{"compound": "Fr2RbH3", "space_group": "I4/mmm", "method": "DFT-PBEsol", "average volume per atom [Å³/atom]": 30.2}
{"compound": "MgHg3S4", "space_group": "P3m1", "method": "PET-OMat-S (machine-learned potential)", "formation energy from the elements [eV per atom]": -0.44}
{"compound": "TiRuNiAl", "space_group": "P4mm", "method": "DFT (r2SCAN)", "average volume per atom [Å³/atom]": 13.3}
{"compound": "Nb3SeS8", "space_group": "C2/m", "method": "HISS", "calculated Eg [eV]": 0.00}
{"compound": "YScS2", "space_group": "P4/mmm", "method": "PET-OMAD-S (machine-learned potential)", "VRH shear modulus G [GPa]": 46.18, "Young's modulus E in the Hill approximation [GPa]": 119.8, "ω_max(Γ) of the simulation cell [cm-1]": 348.2, "alloy formation enthalpy from the Fm-3m parent compounds ScS and YS [meV per atom]": 38.93, "isotropic Poisson ratio (VRH)": 0.298, "longitudinal acoustic velocity (polycrystalline average) [km/s]": 6.065}
{"compound": "HfS2", "space_group": "P63mc", "method": "optB88-vdW", "remark": "without LO-TO splitting", "top zone-centre optical mode [cm-1]": 334, "experiment": "HfS2 (P-3m1): highest zone-centre phonon = 338 cm⁻¹ (Raman at room temperature)"}
{"compound": "Al2GaAs3", "space_group": "R3", "method": "DD-RSH-CAM", "calculated Eg [eV]": 1.99}
{"compound": "Mg6InSn", "space_group": "P4/mmm", "method": "DFT-PBEsol", "average volume per atom [Å³/atom]": 22.0}
{"compound": "BaSr3ZnCd", "space_group": "Amm2", "method": "DFT (r2SCAN)", "average distance from Sr to its 9 nearest neighbors [Å]": 3.772}
{"compound": "Rb2InScS4", "space_group": "P2/m", "method": "DFT-PBEsol", "remark": "without LO-TO splitting", "top zone-centre optical mode [cm-1]": 300}
{"compound": "Ti2PtIn", "space_group": "P4/mmm", "method": "HISS", "calculated Eg [eV]": 0.00}
{"compound": "Sr2CaSnO", "space_group": "P4/mmm", "method": "DFT (r2SCAN)", "ω_max(Γ) of the simulation cell [cm-1]": 351.2}
{"compound": "SrMg2Se3", "space_group": "Immm", "method": "SG4", "lowest zone-centre optic mode frequency (negative when imaginary) [cm-1]": 39.28, "mean high-frequency relative permittivity": 6.572, "long-wavelength index of refraction (isotropic average)": 2.563}
{"compound": "CuSnSbTe", "space_group": "R3m", "method": "hybrid DFT (HSE06)", "formation energy from the elements [eV per atom]": -0.15}
{"compound": "β-zirconium monosilicide", "system": "+1.2% uniaxial strain along [010]", "method": "DFT (r2SCAN)", "remark": "without LO-TO splitting", "top zone-centre optical mode [cm-1]": 398}
{"compound": "Zr2SnS2Se4", "space_group": "P3m1", "system": "-2.4% uniaxial strain along [11-20]", "method": "r²SCAN+D3(BJ)", "average volume per atom [Å³/atom]": 24.4}
{"compound": "AgCuCdSiSe4", "space_group": "I-4", "method": "DFT (LDA)", "remark": "without LO-TO splitting", "top zone-centre optical mode [cm-1]": 402}
{"compound": "GeSbS3", "space_group": "R3m", "method": "PET-OMAD-S (machine-learned potential)", "remark": "doubtful: it includes the strain energy of another functional's geometry", "formation energy from the elements [eV per atom]": -0.20}
{"compound": "HRhS2", "space_group": "Pmn2_1", "system": "+1% biaxial strain in the (010) plane", "method": "vdW-DF-cx", "E(ε) − E(0) [meV per atom]": 1.654, "mean in-plane normal stress in the tension-positive convention [GPa]": 1.748}
{"compound": "MnAl2S2Se2", "space_group": "P1", "method": "DFT-PBEsol", "formation energy from the elements [eV per atom]": -0.80}
{"compound": "GaAl3As4", "space_group": "P3m1", "method": "DFT (r2SCAN)", "average volume per atom [Å³/atom]": 22.9}
{"compound": "infinite-layer SrCuO2", "space_group": "P4/mmm", "system": "-1.6% biaxial strain in the (001) plane", "method": "DFT (r2SCAN)", "a-axis length [Å]": 3.843, "lattice constant c [Å]": 3.480, "ρ_calc [g/cc]": 5.918, "avg. NN distance rNN [Å]": 2.089, "minimum first-shell distance around Sr [Å]": 2.592, "maximum distance from Sr to its first-shell neighbors [Å]": 2.592, "experiment": "unstrained SrCuO2 (Cmcm): density = 5.32 g/cm³ (single crystal, X-ray density); unstrained SrCuO2 (P4/mmm): a = 3.926, c = 3.432 Å (powder)"}
{"compound": "RuIrAu2", "space_group": "I-4m2", "method": "HSE12s", "calculated Eg [eV]": 0.00}
{"compound": "Zr3TiAg2Cu2", "space_group": "I4mm", "method": "BEEF-vdW", "formation energy from the elements [eV per atom]": -0.07}
{"compound": "Heusler TaCo2Ga", "method": "DFT-PBEsol", "lowest zone-centre optic mode frequency (negative when imaginary) [cm-1]": 184.7}
{"compound": "Sn3S5Se", "space_group": "P3m1", "method": "r²SCAN+D3(BJ)", "formation energy from the elements [eV per atom]": -0.26}
{"compound": "orthorhombic tridymite (silicon dioxide)", "space_group": "C222_1", "method": "PBEsol0", "calculated Eg (direct) [eV]": 8.172, "experiment": "SiO2 (P42/mnm): optical gap = 8.75 eV (single crystal, 290 K, optical absorption threshold)"}
{"compound": "BaMnO2", "space_group": "Cmcm", "system": "on the lattice of BaCuO2", "method": "DFT-PBEsol", "net magnetic moment μ [Bohr magnetons per atom]": 0.90}
{"compound": "fcc palladium", "system": "+0.8% uniaxial strain along [111]", "method": "rSCAN", "basal-plane ρλ [10⁻¹⁶ Ω m²]": 4.308, "ρλ product along [001] [10⁻¹⁶ Ω m²]": 4.763, "E(ε) − E(0) [meV per atom]": 0.494, "σ (uniaxial, tension positive) [GPa]": 1.369}
{"compound": "BaSrTe2O6", "space_group": "R-3", "method": "DFT-PBEsol", "formation energy from the elements [eV per atom]": -1.90}
{"compound": "PtPd6Ag", "space_group": "Fm-3m", "system": "on the lattice of PtPd6Cu", "method": "DFT (LDA)", "density of states N(E) averaged over approximately EF ± 0.2 eV [states/eV per atom]": 1.471}
{"compound": "β-hafnium molybdate", "method": "DFT-PBEsol", "remark": "without LO-TO splitting", "top zone-centre optical mode [cm-1]": 1004}